Computed values

Cr5O12 (space group P2_13, No. 198) / r2SCAN+U / average volume per atom: 15.2 Å^3/atom
Ag2SnTeSe2 (space group Cmc2_1, No. 36), spin-restricted / r2SCAN+rVV10 / average volume per atom: 29.2 Å^3/atom
LuAgSi2O6 (space group C2/c, No. 15) / DFT-HSE06 / average volume per atom: 12.6 Å^3/atom
InPF6 (space group R-3, No. 148) / DFT-r2SCAN / average volume per atom: 14.4 Å^3/atom
orthorhombic BaF2 (space group Pnma) / DFT-r2SCAN / average volume per atom: 17.9 Å^3/atom; vs expt.: BaF2 (Fm-3m): volume = 19.86 Å³/atom (diffraction)
Hf2GeSiO8 (space group I-4m2, No. 119) / DFT-r2SCAN / average volume per atom: 11.2 Å^3/atom
Cs2Sc6S9 (space group P-31m) / r2SCAN+rVV10 / average volume per atom: 23.7 Å^3/atom
Rb6PbBr8 (space group R-3, No. 148) / r2SCAN+rVV10 / average volume per atom: 38.2 Å^3/atom
KY3In2Se6 (space group C2/m, No. 12) / DFT-r2SCAN / average volume per atom: 28.8 Å^3/atom
Ni5N (space group Cmmm, No. 65) / DFT-r2SCAN / average volume per atom: 10.1 Å^3/atom
TaNbHg (space group P4/nmm) / DFT-r2SCAN / average volume per atom: 19.1 Å^3/atom
TlDySe2 (space group R-3m) / r2SCAN+rVV10 / average volume per atom: 28.4 Å^3/atom
Mg2TiB4 (space group R-3m, No. 166) / DFT-r2SCAN / average volume per atom: 10.8 Å^3/atom
AlSbO3 (space group R-3) / vdW-DF3-opt2 / average volume per atom: 14.2 Å^3/atom
Ni2TiAl (space group Fm-3m, No. 225) / DFT-r2SCAN / average volume per atom: 12.5 Å^3/atom
Nb5Tl2Te2 (space group P4/mmm) / r2SCAN+rVV10 / average volume per atom: 22.8 Å^3/atom
Tl2HgCdInTa3O14 (space group C2/c, No. 15) / r2SCAN+rVV10 / average volume per atom: 12.9 Å^3/atom
WMnB (space group Pnma, No. 62) / DFT-r2SCAN / average volume per atom: 10.6 Å^3/atom
PbMgTeO6 (space group P-31c, No. 163) / r2SCAN+rVV10 / average volume per atom: 12.0 Å^3/atom
ZrTiN2 (space group P6_3/mmc, No. 194) / DFT-r2SCAN / average volume per atom: 10.7 Å^3/atom
HfSb (space group Cmcm, No. 63) / DFT-r2SCAN / average volume per atom: 22.9 Å^3/atom
RbHf2TaN4 (space group P-6m2, No. 187) / r2SCAN+rVV10 / average volume per atom: 13.1 Å^3/atom
spinel CoRh2O4 / r2SCAN+U / average volume per atom: 11.1 Å^3/atom
Ag3F2 (space group P6_3/mmc, No. 194) / r2SCAN+rVV10 / average volume per atom: 14.2 Å^3/atom